{"compound": "ZrHf3O8", "space_group": "#21", "method": "SevenNet-l3i5+D3(BJ) (machine-learned potential)", "bulk modulus B [GPa]": 186}
{"compound": "CoCuAl2", "space_group": "#187", "method": "EAM (force field)", "remark": "doubtful: it relaxed to a cell whose proportions differ from the given one's by over 8%", "bulk modulus B [GPa]": 78}
{"compound": "YScAlN3", "space_group": "P21", "method": "SevenNet-l3i5 (machine-learned potential)", "bulk modulus B [GPa]": 129}
{"compound": "B1 VC", "method": "PBEsol", "bulk modulus B [GPa]": 329}
{"compound": "Co4GeSi3", "space_group": "#26", "method": "GFN1-xTB (tight binding)", "remark": "doubtful: it relaxed to a cell whose proportions differ from the given one's by over 8%", "bulk modulus B [GPa]": 166}
{"compound": "InGaSb2", "space_group": "#156", "method": "PET-OMat-S (machine-learned potential)", "bulk modulus B [GPa]": 39}
{"compound": "TaV2MoCN3", "space_group": "#156", "method": "SevenNet-l3i5 (machine-learned potential)", "bulk modulus B [GPa]": 307}
{"compound": "Fe3Pt5", "space_group": "#6", "method": "MACE-MPA-0 (machine-learned potential)", "bulk modulus B [GPa]": 216}
{"compound": "rutile SnO2", "method": "LDA", "bulk modulus B [GPa]": 207, "experiment": "bulk modulus 211.73 GPa (rutile, 298 K, isothermal, Hill average from single-crystal constants, ultrasonic pulse)"}
{"compound": "ZrPtSi", "space_group": "Pnma", "method": "PBEsol", "bulk modulus B [GPa]": 200}
{"compound": "NbW", "space_group": "#65", "method": "PBEsol", "bulk modulus B [GPa]": 252}
{"compound": "TiO2", "space_group": "#225", "system": "at the lattice parameters of HfO2", "method": "PBEsol", "bulk modulus B [GPa]": 135, "experiment": "unstrained TiO2 (rutile, P42/mnm): bulk modulus 206 GPa"}
{"compound": "SnSiO4", "space_group": "#65", "method": "rigid-ion Morse (force field)", "bulk modulus B [GPa]": 259}
{"compound": "wurtzite HgTe", "method": "PET-OMAD-S (machine-learned potential)", "bulk modulus B [GPa]": 38, "experiment": "HgTe (F-43m): bulk modulus 47.59 GPa"}
{"compound": "InVC2", "space_group": "#160", "method": "PET-MAD-S 1.6 (machine-learned potential)", "bulk modulus B [GPa]": 145}
{"compound": "Si5Ge2Sn3", "space_group": "#160", "method": "PET-OMAD-S (machine-learned potential)", "bulk modulus B [GPa]": 63}
{"compound": "Ru3IrCo3", "space_group": "#156", "method": "PET-OMat-S (machine-learned potential)", "bulk modulus B [GPa]": 242}
{"compound": "TaHg3", "space_group": "#221", "method": "PBE", "bulk modulus B [GPa]": 110}
{"compound": "SrZrO3", "space_group": "#221", "system": "under 12 GPa pressure", "method": "PBE", "bulk modulus B [GPa]": 203, "experiment": "SrZrO3 (Pnma) at ambient pressure: bulk modulus 157 GPa (powder, quoted from McKnight et al. and Knight and Bull)"}
{"compound": "WMoN2", "space_group": "#156", "method": "PBE", "bulk modulus B [GPa]": 279}
{"compound": "AuBiS4", "space_group": "#10", "method": "SevenNet-l3i5 (machine-learned potential)", "bulk modulus B [GPa]": 18}
{"compound": "Li2CoGeO4", "space_group": "#10", "method": "rigid-ion Morse (force field)", "bulk modulus B [GPa]": 134}
{"compound": "BAlN2", "space_group": "#115", "method": "PBEsol", "bulk modulus B [GPa]": 269}
{"compound": "Fe2Pt3Co3", "space_group": "#99", "method": "MACE-MPA-0 (machine-learned potential)", "bulk modulus B [GPa]": 219}